DFT results

InSc2Hf6 [Immm, #71]
functional: MACE-MPA-0 (machine-learned potential)
heat of formation: -0.03 eV per atom

IrPtLaGe2 [I-4m2, #119]
functional: r2SCAN
heat of formation: -0.84 eV per atom

TaYN2O [Pmc2_1, #26]
functional: PBEsol
heat of formation: -2.04 eV per atom

Al5In2As6Sb [R3m, #160]
functional: WC
remark: doubtful: it includes the strain energy of another functional's geometry
heat of formation: -0.31 eV per atom

B2 CoHf [Pm-3m]
functional: PBEsol
remark: not the ground state
heat of formation: -0.37 eV per atom
experiment: formation enthalpy -85.6 kJ/mol (298 K, direct synthesis calorimetry)

MgGe2Zn2O5 [R3m, #160]
functional: PBEsol
heat of formation: -1.34 eV per atom

In3Ru [P4_2/mnm, #136]
functional: PBEsol
heat of formation: -0.15 eV per atom

TlKSSe [I2_12_12_1, #24]
functional: PBEsol
heat of formation: -0.61 eV per atom

Mg4Te3S [Cm, #8]
functional: PBEsol
heat of formation: -0.94 eV per atom

Cd2Ca3Ba5 [P1, #1]
functional: r2SCAN
heat of formation: -0.12 eV per atom

Cu6Ir2HgMg3 [R3m, #160]
functional: r2SCAN
heat of formation: -0.13 eV per atom

Ge2TeS2Se [Cm]
functional: PET-OMAD-S+D3(BJ) (machine-learned potential)
remark: doubtful: it relaxed to a cell whose proportions differ from the given one's by over 8%
heat of formation: -0.19 eV per atom